tetragonal MgCd4S5 (magnesium cadmium sulfide) (I-4m2)
functional: PET-OMat-S (machine-learned potential)
compression modulus: 54 GPa

trigonal TiSnS3Se (P3m1)
functional: rVV10
enthalpy of formation: -0.86 eV atom⁻¹

rhombohedral VWCN (R3m), +1% [0001] uniaxial strain
functional: SevenNet-0 (machine-learned potential)
mean atomic volume: 9.8 Å3/atom

hexagonal LaRu3Si2 (lanthanum ruthenium silicide) (P6/mmm), -3% [0001] uniaxial strain
functional: GGA-PBE
remark: without LO-TO splitting
ω_max(Γ): 420 cm⁻¹

B1 rubidium chloride
functional: GW (G0W0@PBE)
calculated band gap Eg: 7.85 eV
measured: band gap 8.29 eV

orthorhombic SnPbO3 (tin lead oxide) (Amm2)
functional: MACE-MPA-0 (machine-learned potential)
remark: without LO-TO splitting
ω_max(Γ): 590 cm⁻¹

tetragonal germanium(IV) selenide (I-42d)
functional: GGA-PBE
lowest zone-center optical phonon frequency (negative if imaginary): 47.39 cm⁻¹

Li2VNbO6 (R-3), on the lattice of Li2TaNbO6
functional: GGA-PBE
average nearest-neighbor distance ⟨dNN⟩: 1.966 Å
average nearest-neighbor distance at the 6-coordinate V site: 1.911 Å

Fe6CoPd (Amm2)
functional: GGA-PBEsol
enthalpy of formation: 0.05 eV atom⁻¹

orthorhombic iron monotelluride (Cmme), under biaxial strain of +2.4% in the (001) plane
functional: rev-vdW-DF2
density of states N(E) averaged over approximately EF ± 0.4 eV: 0.829 states/eV per atom
highest spin moment of any atom: 1.893 μB
total energy per atom referenced to zero strain: 6.642 meV per atom
avg. in-plane stress (+ = tension): 1.919 GPa
measured: unstrained FeTe (P4/nmm): ordered moment 2.3 μB (for Fe, approximate)

Zr5TiN6 (Pmmm)
functional: PET-OMat-S (machine-learned potential)
enthalpy of formation: -1.78 eV atom⁻¹

tetragonal Cu2In2SnSb (copper indium tin antimonide) (P-4m2), under biaxial strain of +1.5% in the (001) plane
functional: SevenNet-0 (machine-learned potential)
total energy per atom referenced to zero strain: 2.391 meV per atom
avg. in-plane stress (+ = tension): 1.085 GPa

ferroelectric LN (R3c), -1% [1-100] uniaxial strain
functional: GGA-PBEsol
hole effective mass (harmonic mean over directions): 1.829 m_e
total energy per atom referenced to zero strain: 0.584 meV per atom
applied uniaxial stress (σ > 0 for tension): -1.725 GPa

monoclinic K3TaNb2O9 (potassium tantalum niobium oxide) (Cm), under biaxial strain of +2% in the (100) plane
functional: HSE06@PBE
calculated band gap Eg: 3.88 eV

rhombohedral SrGeS3 (R3m)
functional: PET-MAD-S 1.6 (machine-learned potential)
mean atomic volume: 22.3 Å3/atom

monoclinic PdNiSi2 (palladium nickel silicide) (P21/m)
functional: GGA-PBE
enthalpy of formation: -0.50 eV atom⁻¹

tetragonal Mg2HgZnO4 (magnesium mercury zinc oxide) (P4/mmm)
functional: LDA
density of states N(E) averaged over approximately EF ± 0.2 eV: 0.103 states/eV per atom

orthorhombic Al3B5C (Amm2), under biaxial strain of -1.5% in the (001) plane
functional: GGA-PBE
density of states N(E) averaged over approximately EF ± 0.2 eV: 0.168 states/eV per atom
total energy per atom referenced to zero strain: 5.607 meV per atom
avg. in-plane stress (+ = tension): -6.420 GPa

L12 Ni3Pd (Pm-3m)
functional: EAM (force field)
Hill-averaged shear modulus GH: 62.61 GPa
polycrystalline Young's modulus (Hill): 165.8 GPa
c11: 204.1 GPa
c12: 133.6 GPa
c44: 91.96 GPa
Hill-averaged Poisson ratio: 0.324

monoclinic WGeSiS6 (P2)
functional: HSE06@PBE
calculated band gap Eg: 0.89 eV

trigonal Sn2Ge3Si3 (P3m1)
functional: PET-OMAD-S (machine-learned potential)
remark: without LO-TO splitting
ω_max(Γ): 436 cm⁻¹

Ga2PC2 (I4/mmm)
functional: MACE-MPA-0 (machine-learned potential)
remark: doubtful: it relaxed to a cell whose proportions differ from the given one's by over 8%; without LO-TO splitting
ω_max(Γ): 773 cm⁻¹

orthorhombic Y3TaO7 (yttrium tantalum oxide) (Cmcm)
functional: GGA-PBE
mean atomic volume: 13.4 Å3/atom
measured: Y3TaO7 (C2221): volume 13.17 Å³/atom (diffraction)

C16 Zr2Ni
functional: EAM (force field)
mean atomic volume: 17.8 Å3/atom
measured: volume 18.47 Å³/atom (diffraction)